First-principles data

crystal  space group  method  volume [Å³ per atom]  measured
NaBeB3O6  Pna21  r2SCAN  10.8  volume = 10.85 Å³/atom (293 K, diffraction)